{"formula": "V2Mn3CoSi2", "sg": "R3m", "xc": "HSE12s", "remark": "doubtful", "calculated direct band gap [eV]": 1.439}
{"formula": "Sc3InO6", "sg": "R3", "xc": "DFT (r2SCAN)", "calculated direct band gap [eV]": 4.608}
{"formula": "24R-carborundum", "xc": "r2SCANh", "calculated direct band gap [eV]": 3.884, "observed": "SiC (3C, F-43m): smallest direct gap = 5.8 eV (X5v-X1c critical point transition, assigned with band calculation, reflectivity)"}
{"formula": "AgBiOSe", "sg": "P4/nmm", "xc": "HSE12", "calculated direct band gap [eV]": 1.606}
{"formula": "YAgSe2", "sg": "P-421m", "xc": "hybrid DFT (HSE06)", "calculated direct band gap [eV]": 1.892}
{"formula": "WMo2S6", "case": "freestanding sheet", "xc": "GW (G0W0@r2SCAN)", "calculated direct band gap [eV]": 2.644}
{"formula": "GeAt2", "sg": "P6_3mc", "xc": "r2SCAN+rVV10", "calculated direct band gap [eV]": 1.471}
{"formula": "RbNaCu4Cl4I2", "sg": "Pm", "xc": "hybrid DFT (HSE06)", "calculated direct band gap [eV]": 3.366}
{"formula": "W3MoO12", "sg": "I4mm", "case": "+2.4% strain along [100], no Poisson relaxation", "xc": "evGW0@r2SCAN", "calculated direct band gap [eV]": 1.139, "median energy of optical excitations [eV]": 5.242}
{"formula": "Nb3TeI7", "sg": "P3m1", "case": "+1.6% uniaxial strain along [11-20]", "xc": "rev-vdW-DF2", "calculated direct band gap [eV]": 0.427}
{"formula": "pyrochlore potassium metatantalate", "xc": "DFT (PBEsol)", "calculated direct band gap [eV]": 3.651, "observed": "KTaO3 (Pm-3m): smallest direct gap = 4.15 eV (295 K, spectroscopic ellipsometry)"}
{"formula": "CO2", "sg": "Pa-3", "case": "at 2 GPa", "xc": "MS2", "calculated direct band gap [eV]": 7.471}
{"formula": "benzene I (C6H6)", "case": "+0.75% biaxial strain parallel to (010)", "xc": "rVV10", "calculated direct band gap [eV]": 4.279, "observed": "unstrained C6H6 (Pbca): optical gap = 4.7 eV (lowest singlet exciton)"}
{"formula": "Cu2Ga4S6IBr", "sg": "P1", "xc": "hybrid DFT (HSE06)", "calculated direct band gap [eV]": 2.241}
{"formula": "HfSn4S4Se6", "sg": "P3m1", "case": "(0001) biaxial strain, ε∥ = +2%, ε⊥ = 0", "xc": "GW (G0W0@PBE)", "calculated direct band gap [eV]": 1.621, "median energy of optical excitations [eV]": 5.269}
{"formula": "SrMgZnF6", "sg": "P312", "case": "-0.5% biaxial strain in the (0001) plane", "xc": "hybrid DFT (HSE06)", "calculated direct band gap [eV]": 7.822, "strain energy [meV per atom]": 0.350, "avg. in-plane stress (+ = tension) [GPa]": -0.569}
{"formula": "BiN2F5", "sg": "Immm", "case": "+3% biaxial strain parallel to (100)", "xc": "evGW0@r2SCAN", "calculated direct band gap [eV]": 7.470}
{"formula": "CuAgAl2Te4", "sg": "P1", "case": "+2% biaxial strain parallel to (001)", "xc": "hybrid DFT (HSE06)", "calculated direct band gap [eV]": 0.784, "strain energy [meV per atom]": 5.674, "avg. in-plane stress (+ = tension) [GPa]": 1.595}
{"formula": "ZnAs2Te", "sg": "R3m", "xc": "DFT (LDA)", "calculated direct band gap [eV]": 0.616}
{"formula": "boron(III) bromide (BBr3)", "sg": "P6_3/m", "case": "P = 8 GPa", "xc": "TM", "calculated direct band gap [eV]": 3.180}
{"formula": "CaNa2Se2", "sg": "P-3m1", "xc": "WC", "calculated direct band gap [eV]": 2.292}
{"formula": "barium titanium selenide (BaTiSe3)", "sg": "P3m1", "case": "at the lattice parameters of BaTiS3", "xc": "hybrid DFT (HSE06)", "calculated direct band gap [eV]": 1.181, "observed": "unstrained BaTiSe3 (P31c): band gap = 0.2 eV (lowest absorption edge in polarised infrared transmission)"}
{"formula": "WMoO6", "case": "freestanding sheet, strained +1.6% along both in-plane axes", "xc": "TASK", "calculated direct band gap [eV]": 3.361}
{"formula": "YInOSe2", "sg": "P4/nmm", "xc": "hybrid DFT (HSE06)", "calculated direct band gap [eV]": 1.649}
{"formula": "InGa4Al2As7", "sg": "R3m", "case": "on the lattice of InGa4Al2P7", "xc": "hybrid DFT (HSE06)", "calculated direct band gap [eV]": 1.790}
{"formula": "SrPbSn2O6", "sg": "I-42m", "case": "+3% biaxial strain in the (100) plane, other dimensions held", "xc": "WC", "calculated direct band gap [eV]": 1.460}
{"formula": "post-aragonite calcium carbonate", "xc": "DFT (LDA)", "calculated direct band gap [eV]": 4.272}
{"formula": "W4S6TeSe", "sg": "P1", "xc": "B3PW91", "calculated direct band gap [eV]": 2.462}
{"formula": "Na3Ag3As2", "sg": "R-3m", "xc": "PBE0@PBE", "calculated direct band gap [eV]": 1.677}
{"formula": "C16H11N3", "sg": "P-1", "xc": "HSE06+D3", "calculated direct band gap [eV]": 2.632}
{"formula": "thiourea (CH4N2S)", "sg": "Pnma", "xc": "DD-RSH-CAM", "calculated direct band gap [eV]": 6.529}
{"formula": "Sn5STe4", "sg": "Imm2", "xc": "r2SCAN+rVV10", "calculated direct band gap [eV]": 0.217}